Volume: theory against experiment

### RbIn(PO4)(OH) (P43212)
| source | value | notes |
|---|---|---|
| r2SCAN meta-GGA | 13.87 Å³/atom | calculated |
| lab | 13.72 Å³/atom | diffraction |

### (NH4)3Al2(PO4)3 (C2/c)
| source | value | notes |
|---|---|---|
| r2SCAN meta-GGA | 8.76 Å³/atom | calculated |
| lab | 8.77 Å³/atom | 293 K, diffraction |

### CH5PO3N2 (P-1)
| source | value | notes |
|---|---|---|
| r2SCAN+rVV10 | 8.64 Å³/atom | calculated |
| HSE06+D3 | 9.15 Å³/atom | calculated |
| lab | 9.35 Å³/atom | 296 K, diffraction |

### Na2CaP2O7 (P-1)
| source | value | notes |
|---|---|---|
| r2SCAN meta-GGA | 13.13 Å³/atom | calculated |
| lab | 12.85 Å³/atom | 293 K, diffraction |